DFT results

crystal & space group & system & observed & method & remark & result \\
\hline
CaZrNi$_2$As$_2$ & P-3m1, #164 & - & - & r²SCAN+rVV10 & - & K$_0$ 112 GPa \\
BaZrGe$_3$O$_9$ & P-6c2, #188 & - & - & DFT (r2SCAN) & - & heat of formation -2.48 eV atom⁻¹ \\
SrLa$_2$O$_4$ & Fd-3m, #227 & - & - & hybrid DFT (HSE06) & - & heat of formation -3.25 eV atom⁻¹ \\
Ruddlesden-Popper Sr$_2$TiO$_4$ & - & - & band gap = 3.52 eV (powder, 295 K, diffuse reflectance) & DD-r²SCANH with spin-orbit coupling & - & computed electronic band gap 4.31 eV \\
ZnSiAsP & Cc, #9 & spin polarisation off & - & DFT (r2SCAN) & - & crystallographic density D$_x$ 4.11 g/cm³ \\
Li$_9$Mn$_7$O$_{16}$ & P-1, #2 & - & - & r²SCAN+U & - & K$_0$ 109 GPa \\
V$_5$Ge$_3$ & I4/mcm, #140 & spin polarisation off & V5Ge3 (P63/mcm): volume = 14.23 Å³/atom (diffraction) & DFT (r2SCAN) & - & volume per atom 13.6 Å³/atom \\
Ag$_2$MgGeTe$_4$ & I-4, #82 & - & - & QSGW & - & computed electronic band gap 1.60 eV \\
ZrIrZn & Cmcm, #63 & (1 3 0) surface & - & RPBE & - & RPBE-calculated oxygen adsorption energy ΔE_O* -1.32 eV; RPBE-calculated carbon adsorption energy ΔE_C* 2.47 eV; RPBE adsorption energy difference E$_{ads}$(C) − E$_{ads}$(O) 3.787 eV \\
KBaAsO$_4$ & Pnma, #62 & - & - & DFT (r2SCAN) & - & K$_0$ 53 GPa \\
La$_{16}$FeO$_{16}$Se$_3$S$_8$ & Cm, #8 & - & - & DFT (r2SCAN) & - & crystallographic density D$_x$ 5.52 g/cm³; ΔE vs. competing phases 93 meV atom⁻¹; cohesive energy E$_c$ 6.36 eV atom⁻¹ \\
Fe5Al6 & Immm & - & - & DFT (r2SCAN) & - & maximum local magnetic moment 2.47 μB; magnetization 0.00 T; abs((N_↑ − N_↓)/(N_↑ + N_↓)) at E$_F$ 0.00 %; ferromagnetic stabilization energy relative to the lowest competing magnetic order -16 meV per magnetic atom \\
Sr$_2$Fe$_2$O$_5$ & Fmmm, #69 & - & Sr2Fe2O5 (Ima2): volume = 13.57 Å³/atom (diffraction) & hybrid DFT (HSE06) & - & volume per atom 13.6 Å³/atom \\
La$_2$NBr$_2$ & R-3m, #166 & - & - & r²SCAN+rVV10 & - & shear modulus μ 18 GPa; Young's modulus 47 GPa \\
Ca$_2$Pd$_3$ & Cmce, #64 & - & - & DFT (r2SCAN) & - & volume per atom 21.1 Å³/atom \\
6H-perovskite Ba$_3$MgRu$_2$O$_9$ & - & (20-23) surface & - & DFT (r2SCAN) & may be polar & surface energy γ 1.19 J m⁻² \\
Ca$_3$MgO$_4$ & Cmmm, #65 & interstitial F (F$_\text{i}$) & - & r²SCAN, against HSE06's band edges & - & donor level below the CBM 3.42 eV; E$_A$ − E$_V$ 2.19 eV; deepest defect level measured from the nearest band edge 2.19 eV \\
PbY$_2$Te$_4$ & P2/m, #10 & - & - & r²SCAN+rVV10 & - & heat of formation -1.31 eV atom⁻¹ \\
Sr$_{16}$RhV$_7$O$_{32}$ & P4/mmm, #123 & - & - & r²SCAN+U & - & crystallographic density D$_x$ 5.30 g/cm³; ΔE vs. competing phases 50 meV atom⁻¹ \\
NaInS$_2$ & Pna2$_1$, #33 & - & NaInS2 (R-3m): band gap = 2.3 eV & DD-r²SCANH with spin-orbit coupling & - & computed electronic band gap 4.03 eV \\
Hf$_2$TcCo & Fm-3m, #225 & - & - & DFT (r2SCAN) & - & heat of formation -0.49 eV atom⁻¹ \\
Ca(OH)Cl & P6$_3$mc, #186 & - & - & r²SCAN+rVV10 & - & shear modulus μ 23 GPa; Young's modulus 61 GPa \\
Cd$_4$Te$_3$Se & I-42m, #121 & - & - & r²SCAN+rVV10 & - & heat of formation -0.57 eV atom⁻¹ \\
TiSe$_3$ & P2$_1$/m, #11 & (1 0 -2) surface & - & r²SCAN+rVV10 & - & surface energy γ 0.27 J m⁻² \\